Within MACE-MPA-0 (machine-learned potential), intermetallic Mg₃Ag₂Ga₄Al₂ (P3̄m1, no. 164) (remark: without LO-TO splitting) is found to have a highest Γ-point phonon frequency of 212 cm-1.
Within PBEsol, Cu₂SiSeTe₂ (Cmc2₁, no. 36) is found to have a median optical excitation energy of 2.684 eV.
Within PBEsol, intermetallic MnCo₈(001) surface (I4/mmm, no. 139) (3.5 Å thick layer) is found to have a computed energy gap of 0.00 eV.
Within r2SCAN, a Si substitutional on C (SiC) (next to 4 Mo and 2 W) in WMoC₂ (tungsten molybdenum carbide) (Imm2, no. 44) (site fraction 1/16) is found to have a DOS near EF (about ±0.4 eV) of 0.208 states/eV per atom.
A Cl substitutional on O (ClO) in Ra₂ScPtO₆ (radium scandium platinum oxide) (Fm3̄m, no. 225) (site fraction 1/24) was studied in r2SCAN, where its unit-cell edge length a equals 8.340 angstrom, its mean distance between the dopant and its 2 nearest neighbours equals 2.334 angstrom and its relative variation of the volume per atom equals 2.887 %.
Experiment gives V (Im-3m) a band gap of 0 eV (a metal, no gap). Within HSE12, body-centered cubic vanadium is found to have a computed energy gap of 0.00 eV.
Within PBEsol, a (112̄0) slab of BaZnGe (barium zinc germanide) (P6₃/mmc, no. 194) (8.8 Å thick layer) (remark: doubtful: the gap is so narrow that the bands may be crossed or inverted) is found to have a computed lowest direct bandgap of 0.081 eV.
A (110) slab of WRu₂Si (tungsten ruthenium silicide) (P4/mmm, no. 123) (4.0 Å thick layer) was studied in r2SCAN, where its γ_surf equals 2.77 J m⁻².
Within r2SCAN+SOC, intermetallic RuRhPt₂Al₄ (P4mm, no. 99) (remark: doubtful: it includes the strain energy of another functional's geometry) is found to have an E_form of -0.99 eV/atom.
A (110) slab of Rb₂CdZn₂O₄ (rubidium cadmium zinc oxide) (C2/m, no. 12) (6.5 Å thick layer) was studied in HSE06, where its CBM depth below vacuum equals 1.67 eV.
Within PBEsol, a neutral Ir vacancy (site 1 of 2) in Ti6Ir7Al16 (Fm-3m) (29-atom cell, from the pure elements) is found to have a ΔEf of 2.77 eV.
Pb₄Sn₄Se₂TeS₅ (Immm, no. 71) was studied in HSE06 (remark: doubtful: the cell and its end members may not have kept one structure), where its ΔE_mix vs. Cmmm Pb₂Sn₂SeTe₃ and Cmmm Pb₂Sn₂SeS₃ equals 22.11 meV atom⁻¹.